Compound; Symmetry; Method; AFQMC atomic volume [Å³/atom]; AFQMC volume correction [%]; Auxiliary-field QMC bulk modulus B [GPa]; experimental value
BaSr₂O₃; Immm, No. 71; AFQMC on the volume (with the RPA's size correction); 18.44; -0.5; 85.9; -
LiZnP; F-43m; AFQMC on the volume (with the RPA's size correction); 15.55; 0.5; 67; volume = 16.08 Å³/atom (diffraction)